Simulation summary

r2SCAN+rVV10 predicts that the Ni-Ir compound Ni₂Ir (space group Immm) has a cell volume per atom of 11.9 Å³ per atom.
r2SCAN gives AlCHf₂ MAX phase (space group P6₃/mmc) a cell volume per atom of 16.5 Å³ per atom.
r2SCAN+U predicts that rhombohedral F₃Fe (space group R-3c) has a cell volume per atom of 12.8 Å³ per atom. Measurements on it find a volume of 12.98 Å³/atom (diffraction).
rev-vdW-DF2 gives CdI2-type GeI₂ (space group P-3m1) a cell volume per atom of 35.7 Å³ per atom. Experimentally, GeI2 (P-6m2) has a volume of 32.94 Å³/atom (diffraction).